Simulation summary

V3GaO8 (No. 8)
functional: r2SCANh
volume: 11.3 Å³/atom

La2TiNbGe2 (P-4m2), +1% biaxial strain in the (001) plane
functional: r²SCAN
volume: 23.9 Å³/atom

GeSi2 (No. 74), ε_biax = -1% in the (001) plane
functional: LDA
volume: 20.3 Å³/atom

Al3P2As (No. 156), at p = 1 GPa
functional: LDA
volume: 20.6 Å³/atom

TaVN (No. 164)
functional: rVV10
volume: 12.4 Å³/atom

TaRuCo (No. 194), at p = 9 GPa
functional: PBEsol
volume: 13.0 Å³/atom

Al4NP3 (No. 160)
functional: PBEsol
volume: 17.8 Å³/atom

Sr2Mg2SiGe (No. 99)
functional: SCAN
volume: 25.8 Å³/atom

CsRb3Se2 (No. 115)
functional: HSE06
volume: 45.5 Å³/atom

AgHg2BS4 (No. 82)
functional: PBEsol
volume: 20.2 Å³/atom

IO2F (No. 9)
functional: r2SCAN+D3(BJ)
remark: doubtful: it relaxed to a cell whose proportions differ from the given one's by over 8%
volume: 15.6 Å³/atom

WNi2 (Immm)
functional: r2SCAN+rVV10
volume: 12.0 Å³/atom

RhCu2In (No. 123), -1.2% uniaxial deformation along [001]
functional: HSE06
volume: 14.3 Å³/atom

Cd3Zn2Se4Te (Cm)
functional: Stillinger-Weber (force field)
volume: 26.8 Å³/atom

CrAl (No. 63)
functional: PBEsol
volume: 12.9 Å³/atom

SnGe12Si3 (No. 156), ε_biax = +3% in the (0001) plane
functional: GFN1-xTB (tight binding)
volume: 25.3 Å³/atom

CuAl2-type Fe2B, at p = 8 GPa
functional: SOGGA
volume: 8.3 Å³/atom
experiment: Fe2B (I4/mcm) at ambient pressure: volume 9.24 Å³/atom (diffraction)

8H-SiC (P63mc), +3% uniaxial strain along [1-100]
functional: GFN1-xTB (tight binding)
volume: 11.5 Å³/atom
experiment: unstrained SiC (8-layer polytype, P63mc): volume 10.34 Å³/atom (diffraction)

PdPtF6 (No. 148), +1% uniaxial deformation along [0001]
functional: HSE06
remark: doubtful: it relaxed to a cell whose proportions differ from the given one's by over 8%
volume: 14.6 Å³/atom
experiment: unstrained PdPtF6 (R-3): volume 13.11 Å³/atom (diffraction)

Al4GeSb2Te (No. 121)
functional: r2SCAN+D3(BJ)
volume: 27.7 Å³/atom

Pt2S2SeTe (Pm)
functional: rVV10
volume: 21.3 Å³/atom

Ag2GaAlSe4 (No. 121)
functional: PBE0+SOC
volume: 24.9 Å³/atom

In2Al3As4Sb (No. 8)
functional: LC-ωPBE
volume: 25.0 Å³/atom

CaCoMnGe2 (No. 119)
functional: PBEsol
volume: 16.2 Å³/atom